Calculated properties

formula, space group, method, atomic volume [Å3/atom], experiment
TiBr, "P-3m1, #164", rev-vdW-DF2, 21.2, -
NaBaPO4, "P3m1, #156", HSE06 hybrid DFT, 14.2, -
CoGeO2(OH)2, Fdd2, r2SCAN+U, 7.9, -
Tb2O2Te, "I4/mmm, #139", r2SCAN+rVV10, 19.1, volume 19.32 Å³/atom (diffraction)